First-principles data

We ran PBEsol on Be2SnGeP4 (I-4, tetragonal) (-1.5% biaxial strain parallel to (001)) and found that its cell volume per atom is 18.0 Å³/atom.
When Cs2La2ZnCdS6 (Amm2, orthorhombic) is calculated with r²SCAN, the cell volume per atom is 30.8 Å³/atom.
We ran PBEsol on NaRhSe2 (R-3m, rhombohedral) and found that its cell volume per atom is 20.1 Å³/atom.
We ran MS0 on K2NaH2F (Cmcm, orthorhombic) and found that its cell volume per atom is 18.5 Å³/atom.
We ran PBEsol on merenskyite (palladium ditelluride) (-0.75% strain applied along the [0001] axis) and found that its cell volume per atom is 23.8 Å³/atom. Measurements on unstrained PdTe2 (P-3m1) find a volume of 23.90 Å³/atom (113 K, diffraction).
When KCaI2Br (P1, triclinic) (+2% biaxial strain parallel to (001)) is calculated with PET-MAD-S 1.6+D3(BJ) (machine-learned potential), the cell volume per atom is 41.6 Å³/atom.
When MgAg2TiS4 (I-4, tetragonal) is calculated with r²SCAN, the cell volume per atom is 22.7 Å³/atom.
When IrRuO4 (P-421m, tetragonal) (2/2 SL) is calculated with r²SCAN, the cell volume per atom is 10.5 Å³/atom.
We ran r²SCAN on PbCd2SeS2 (Cm, monoclinic) and found that its cell volume per atom is 29.3 Å³/atom.
When In2B4As3N3 (P3m1, trigonal) is calculated with mBEEF, the cell volume per atom is 12.5 Å³/atom.
We ran EAM (force field) on MoPt2-type WPt2 and found that its cell volume per atom is 16.1 Å³/atom.
We ran TM on BaSrAuAs (F-43m, cubic) and found that its cell volume per atom is 28.9 Å³/atom.